Calculated properties

S4 Se3 Te1 Ti4, 2D form by DFT (PBE) (remark: doubtful) → ionization energy 5.6 eV
copper zinc germanium selenide (I4̄) by DFT-LDA → lattice constant a 5.499 Å, lattice constant c 10.95 Å; vs measured: a = 5.609, c = 11.043 Å (295 K, neutron powder Rietveld refinement)
InGaAlP3 (Imm2), (010) surface, 4.0 Å film by r²SCAN+rVV10 (remark: doubtful: it includes the strain energy of another functional's geometry) → surface energy 0.8 J/m²
Cs1 O2 Y1 (P6₃/mmc), neutral O vacancy (V_O), 32-atom cell by DFT (PBE) → net spin moment of the cell 0.000 μB, largest spin moment on one atom 0.000 μB
MnP-type platinum monogermanide(001) slab, 6.2 Å film by SCAN → work function 4.9 eV
C1 Ge1 Si2(112̄0) slab (P3m1), 6.9 Å film by DFT (PBEsol) → ionization energy 4.4 eV
HfTiSi2O8 (I-4m2), neutral Si vacancy (site 1 of 2), 36-atom cell, from the pure elements by SevenNet-0 (machine-learned potential) → formation energy 12.7 eV
Ge1 Si1 Sn2 (P3m1) by DFT (PBEsol) → density of states within about 0.4 eV of the Fermi level 0.154 states/eV per atom